- KNiSiO4 [P63]: PBE+U computed gap between occupied and unoccupied bands at the sampled k-points (may overestimate the band gap, reported as 0 below 0.1 eV) 1.79 eV
- rutile GeO2 [P42/mnm], -0.75% uniaxial strain along [001]: rigid-ion Morse (force field) energy relative to the unstrained structure 0.787 meV/atom, uniaxial stress (tension positive) -3.597 GPa
- Y<sub>3</sub>GeN<sub>3</sub>O<sub>2</sub> [Fmm2, #42], (001) in-plane biaxial strain of -0.75%: HSE06@PBE computed E<sub>g</sub> (direct) 3.731 eV
- ordered RbMg<sub>0.5</sub>Zn<sub>0.5</sub>F<sub>3</sub> [P4/mmm, #123], (001) in-plane biaxial strain of +0.75%: PBEsol m<sub>e</sub>* 0.52 m_e
- AuCuSb<sub>2</sub> [P-3m1, #164]: revPBE+D3(BJ) cell volume per atom 20.7 Å³/atom
- RbFePBr [Cc, #9]: PBE (remark: doubtful) cell volume per atom 29.3 Å³/atom
- zinc-blende Sn<sub>0.5</sub>Ge<sub>0.5</sub>, +0.5% strain applied along the [111] axis: CHGNet 0.3.0 (machine-learned potential) cell volume per atom 30.4 Å³/atom
- cubic SrSnO<sub>3</sub>: PBE cell volume per atom 13.8 Å³/atom [expt.: SrSnO3 (Pnma): volume 13.13 Å³/atom (diffraction)]
- AlB3P4 [P-43m], +0.5% uniaxial strain along [111]: PBEsol lowest zone-center optical phonon frequency (negative if imaginary) 207.8 cm⁻¹
- Ba2ZnMoO6 [Fm-3m]: PBEsol E<sub>form</sub> -2.48 eV/atom
- ordered AlSeCl<sub>0.5</sub>Br<sub>0.5</sub> [Pmm2, #25], (001) biaxial strain, ε<sub>∥</sub> = +2.4%, ε<sub>⊥</sub> = 0: r2SCAN computed E<sub>g</sub> 1.92 eV
- WMo<sub>2</sub>Se<sub>6</sub> [P3m1, #156], constrained to the WMo<sub>2</sub>S<sub>6</sub> lattice: LDA computed E<sub>g</sub> (direct) 1.407 eV
- Pb<sub>3</sub>SnO<sub>4</sub> [Imma, #74]: SevenNet-l3i5 (machine-learned potential) (remark: doubtful: it includes the strain energy of another functional's geometry) energy relative to the ordered P4mm structure -14.46 meV/atom
- brookite TiO<sub>2</sub>: GFN1-xTB (tight binding) computed E<sub>g</sub> 2.06 eV [expt.: band gap 3.1 eV (brookite)]
- Sn2CSi2 [R3m]: PBEsol mass density 4.812 g/cm3, avg. NN distance r<sub>NN</sub> 2.276 Å, a-axis lattice constant 3.873 Å, c lattice constant 48.71 Å, mean C-site bond distance (CN = 4) 2.240 Å
- Zr<sub>2</sub>Mo<sub>5</sub>CrN<sub>8</sub> [P2/m, #10], (001) biaxial strain, ε<sub>∥</sub> = +3.6%, ε<sub>⊥</sub> = 0: PBEsol computed E<sub>g</sub> 0.00 eV
- ordered BaZr<sub>0.5</sub>Ti<sub>0.5</sub>O<sub>3</sub> [P4/mmm, #123]: PBEsol E<sub>form</sub> -3.29 eV/atom
- Al<sub>5</sub>C<sub>3</sub>N [P6<sub>3</sub>/mmc, #194], -1% strain applied along the [0001] axis: PBEsol computed E<sub>g</sub> (direct) 2.023 eV
- SnGe<sub>2</sub> [P-6m2, #187]: PBE a-axis lattice constant 4.272 Å, c lattice constant 21.16 Å, mass density 5.243 g/cm3, avg. NN distance r<sub>NN</sub> 2.567 Å, smallest first-neighbour distance of germanium 2.498 Å, largest Ge–ligand distance in the first coordination shell 2.698 Å
- ordered Ge<sub>0.4</sub>Si<sub>0.6</sub> [C2/m, #12], (001) biaxial strain, ε<sub>∥</sub> = +2.4%, ε<sub>⊥</sub> = 0: Tersoff (force field) energy relative to the unstrained structure 14.91 meV/atom, mean in-plane stress (negative in compression) 4.498 GPa
- NbCd [Pmma, #51]: PBEsol electronic DOS in a window of about ±0.2 eV centered on the Fermi energy 0.792 states/eV per atom, Fermi velocity averaged over the Fermi surface 3.646 10⁵ m/s
- Hf<sub>2</sub>CSi [R-3m, #166]: PET-OMAD-S (machine-learned potential) bulk modulus B<sub>0</sub> 156 GPa
- YGa<sub>5</sub>Al<sub>2</sub>O<sub>12</sub> [R3, #146]: GFN1-xTB (tight binding) lowest zone-center optical phonon frequency (negative if imaginary) 73.78 cm⁻¹
- TaNb<sub>2</sub>C<sub>3</sub> [C2/c, #15]: PBE electronic DOS in a window of about ±0.4 eV centered on the Fermi energy 0.358 states/eV per atom, energy relative to the ordered Immm structure 0.619 meV/atom
- KMnAs [P4/nmm, #129]: LDA (remark: doubtful: it includes the strain energy of another functional's geometry) E<sub>form</sub> -0.37 eV/atom
- Au<sub>2</sub>Ag<sub>3</sub>In<sub>3</sub> [Pmm2, #25], -1.5% strain applied along the [100] axis: PBEsol a-axis lattice constant 3.098 Å, unit-cell edge length b 9.448 Å, c lattice constant 5.097 Å, mass density 11.82 g/cm3, avg. NN distance r<sub>NN</sub> 2.889 Å, smallest first-neighbour distance of indium 2.871 Å
- ordered Sb<sub>0.5</sub>As<sub>2.5</sub>Ga<sub>2</sub> [I-4, #82]: revTPSS cell volume per atom 24.9 Å³/atom
- Sn [Ia-3, #206]: LDA (remark: doubtful: it includes the strain energy of another functional's geometry) ΔE relative to P63/mmc 46.67 meV/atom
- H<sub>2</sub>TeO<sub>4</sub> [P2<sub>1</sub>2<sub>1</sub>2<sub>1</sub>, #19], (001) in-plane biaxial strain of -1.5%: rev-vdW-DF2 computed E<sub>g</sub> 1.54 eV
- IrCu<sub>2</sub> [P-3m1, #164], (0001) in-plane biaxial strain of -3%: CHGNet 0.3.0 (machine-learned potential) energy relative to the unstrained structure 33.46 meV/atom, mean in-plane stress (negative in compression) -14.95 GPa
- scheelite-type LuVO<sub>4</sub> [I4<sub>1</sub>/a, #88]: PBEsol computed E<sub>g</sub> (direct) 2.501 eV [expt.: LuVO4 (I41/amd): optical gap 3.76 eV (at an unstated temperature, by optical absorption, on a single crystal)]
- YAgSTe [Pmm2, #25], (001) in-plane biaxial strain of +1%: r2SCAN cell volume per atom 26.2 Å³/atom